Within DFT-r2SCAN, ZrPtSb (Pnma) (remark: doubtful: it relaxed to a cell whose proportions differ from the given one's by over 8%; without LO-TO splitting) is found to have a top optical phonon of 195 cm-1.
Sn3GaMn4 (R3, #146) was studied in SevenNet-l3i5 (machine-learned potential) (remark: without LO-TO splitting), where its top optical phonon equals 175 cm-1.
hR24-WB3 (R-3m) was studied in PET-OMat-S (machine-learned potential) (remark: without LO-TO splitting), where its top optical phonon equals 987 cm-1.
ZrRhGa (P63/mmc) was studied in DFT-HSE06 (remark: without LO-TO splitting), where its top optical phonon equals 243 cm-1.
spinel magnesium orthogermanate (in the Mg2SiO4 lattice) was studied in DFT-PBEsol (remark: without LO-TO splitting), where its top optical phonon equals 811 cm-1. Experimentally, unstrained Mg2GeO4 (Fd-3m) has a highest zone-centre phonon of 777 cm⁻¹ (powder, Raman).
CuTl5O2Te (P4/mmm, #123) was studied in SevenNet-0 (machine-learned potential) (remark: without LO-TO splitting), where its top optical phonon equals 596 cm-1.
Within vdW-DF3-opt1, zinc molybdate (I41/a, #88) (remark: without LO-TO splitting) is found to have a top optical phonon of 842 cm-1. Measurements on ZnMoO4 (P2/c) find a highest zone-centre phonon of 878 cm⁻¹ (powder, FT-Raman).
Within DFT-PBEsol, Sr2CdSeO6 (Fm-3m) (remark: without LO-TO splitting) is found to have a top optical phonon of 737 cm-1.
Ru6Al5Si (Cmmm) was studied in SevenNet-l3i5 (machine-learned potential) (remark: without LO-TO splitting), where its top optical phonon equals 359 cm-1.
Within DFT-PBEsol, Os4O5 (Cmcm, #63) (remark: without LO-TO splitting) is found to have a top optical phonon of 927 cm-1.
Within DFT-PBEsol, Au9Zn2Cu (Cmmm) (remark: without LO-TO splitting) is found to have a top optical phonon of 188 cm-1.
In4Ni (Im-3m, #229) was studied in PET-OMat-S (machine-learned potential) (remark: without LO-TO splitting), where its top optical phonon equals 194 cm-1.
Mn3VRh4 (Im-3m) was studied in PET-OMat-S (machine-learned potential) (remark: without LO-TO splitting), where its top optical phonon equals 250 cm-1.
Within DFT-PBEsol, Al5Ru6W (Cmmm, #65) (remark: without LO-TO splitting) is found to have a top optical phonon of 353 cm-1.
Sn3Au3CoIn2 (P3m1, #156) was studied in SevenNet-l3i5 (machine-learned potential) (remark: not the ground state; doubtful: it relaxed to a cell whose proportions differ from the given one's by over 8%; without LO-TO splitting), where its top optical phonon equals 168 cm-1.
Within SevenNet-0 (machine-learned potential), Ca2GeO4 (P21/c) (remark: without LO-TO splitting) is found to have a top optical phonon of 772 cm-1.
Within MACE-MPA-0 (machine-learned potential), Al6Ga2Mn (P-62m, #189) (remark: without LO-TO splitting) is found to have a top optical phonon of 298 cm-1.
Within DFT-PBEsol, PbAuY (P63/mmc, #194) (remark: without LO-TO splitting) is found to have a top optical phonon of 180 cm-1.
Within SevenNet-l3i5 (machine-learned potential), CdCu2GeTe4 (Ama2, #40) (remark: without LO-TO splitting) is found to have a top optical phonon of 211 cm-1.
Within SevenNet-0+D3(BJ) (machine-learned potential), ordered Rb0.5Li1.5S (C2/m, #12) (remark: without LO-TO splitting) is found to have a top optical phonon of 454 cm-1.
Na2PbBr4 (C2/m) was studied in PET-MAD-S 1.6 (machine-learned potential) (remark: without LO-TO splitting), where its top optical phonon equals 171 cm-1.
Pd2CuGa (P4/mmm) (-0.8% biaxial strain in the (001) plane) was studied in DFT-r2SCAN (remark: without LO-TO splitting), where its top optical phonon equals 228 cm-1.
Within PET-MAD-S 1.6 (machine-learned potential), Zn4AuCdCa2 (Pm, #6) (remark: without LO-TO splitting) is found to have a top optical phonon of 206 cm-1.
Al5P2As3 (I-4m2) was studied in GFN1-xTB (tight binding) (remark: without LO-TO splitting), where its top optical phonon equals 410 cm-1.